Simulation summary

a fit to the RPA's screening (on r2SCAN's bands) gives trigonal BaSiTeO₆ [P312, no. 149] a range-separation parameter μ of 1.41 Å⁻¹.
HSE predicts that o-zirconium(IV) nitride has a calculated bandgap of 2.0 eV. Experiment gives it a band gap of 1.8 eV (optical absorption).
Boltzmann equation in r2SCAN+U predicts that monoclinic Li₂Ni₂GaAlO₆ [C2, no. 5] (remark: without scattering by spins) has a lattice thermal conductivity anisotropy κ_max/κ_min at 300 K (r2SCAN+U, BTE) of 1.26, a lattice thermal conductivity along the least conductive direction at 300 K (BTE, r2SCAN+U) of 8.19 W m-1 K-1 and a directionally averaged κL at 300 K (BTE, r2SCAN+U) of 9.29 W m-1 K-1.
r²SCAN predicts that rhombohedral calcium gold silicide (Ca₂Au₆Si₃) [R3̄c, no. 167] has a calculated bandgap of 0.0 eV.